First-principles data

Compound, Symmetry, System, Theory, Calculated band gap Eg [eV], experiment
orthorhombic AlYGeO5, Pbam, strained +3.38% in shear between [100] and [001], mBEEF, 4.79, -
orthorhombic Zn3Mg2S5, Imm2, +1% axial strain in the [010] direction, MVS, 3.61, -
hexagonal CdKCO3F, P-6m2, -, BLYP, 1.59, "optical gap = 5.46 eV (powder, UV-vis diffuse reflectance)"
trigonal PdCo4Mn, P3m1, -, PBEsol+DMFT, 0.00, -
Si3GeC6, Cm, "+2.4% uniaxial strain along [100], other dimensions held", HSE06 hybrid DFT, 1.15, -
hexagonal Cu3Pd5, P63/mcm, -, PBEsol+SOC, 0.00, -
monoclinic Zr2Cu4Te5S, Cm, (001) plane strained biaxially by +3%, GW (G0W0@r2SCAN), 0.73, -
CaCoSb2, P4/nmm, at 6 GPa, HSE06 hybrid DFT, 0.00, -